## Li6CoCl8 [#139], Zn at the Li position, 1 of 12 replaced
PBEsol results
cell parameter a: 7.147 Å
unit-cell parameter c: 10.07 Å
average bond length at the dopant site (6 nearest neighbors): 2.451 Å
lattice volume change on a per-atom basis: -0.053 %

## W3Ge2Si4 [#12]
PBEsol results
remark: doubtful
DOS near E_F (about ±0.2 eV): 0.124 states/eV per atom

## TiW4 [#12], (100) slab, t_film = 12.9 Å
EAM (force field) results
surface formation energy: 3.16 J/m^2

## wurtzite magnesium telluride, neutral Cu interstitial, biaxial ε_∥ = -0.75% on (0001), 36 atoms/cell
PBE results
remark: doubtful: the moment doesn't fit the electron count, so bands are partly filled on this k-mesh
total spin moment m_s of the cell: 0.746 μB
maximum spin magnetic moment on a single atom: 0.119 μB

## beta-gallium monoselenide [#194], 2D sheet, number of layers: 3
PBE+D3(BJ) results
calculated bandgap energy: 1.28 eV
experimental value: GaSe (P63/mmc): band gap 3.0 eV (film, doped, 2 layers, 77 K, scanning tunnelling spectroscopy)

## Al [Fm-3m], (111) surface, 9.3 Å film
EAM (force field) results
surface formation energy: 0.87 J/m^2
experimental value: Al (Fm-3m): mean surface energy 0.98 J/m²

## Sn2S2SeTe [#156], As at the S position (site 1 of 2), x_As = 25%
PBE+D3(BJ) results
cell parameter a: 3.803 Å
average bond length at the dopant site (3 nearest neighbors): 2.752 Å
lattice volume change on a per-atom basis: -0.938 %

## IrCo [R-3m], (11-20) surface, 6.7 Å film
SevenNet-l3i5 (machine-learned potential) results
remark: not the ground state
surface formation energy: 3.44 J/m^2

## rutile-type silicon(IV) oxide, N at the O position, x_N = 6.25%
PBE0@PBE results
calculated largest gap near E_F: 4.801 eV
calculated HOMO-LUMO energy gap ΔE_HL: 3.420 eV
total spin moment m_s of the cell: 1 μB
maximum spin magnetic moment on a single atom: 0.282 μB
experimental value: undoped SiO2 (P42/mnm): optical gap 8.75 eV (single crystal, 290 K, optical absorption threshold)

## beta-antimony sesquioxide, (001) slab, t_film = 8.1 Å
PBEsol results
average distance from each atom to its closest neighbor: 2.007 Å
film thickness t from the outermost nuclear positions: 7.934 Å
minimum atomic pair distance r_min: 1.966 Å

## TaNbN2 [#187]
PET-OMat-S (machine-learned potential) results
isotropic shear modulus μ (Hill approximation): 217.7 GPa
E_Hill: 535.8 GPa
C11: 615.0 GPa
C12: 192.8 GPa
C13: 151.4 GPa
C33: 770.9 GPa

## 2H-aluminum monophosphide
r2SCAN results
cell parameter a: 3.862 Å
unit-cell parameter c: 6.346 Å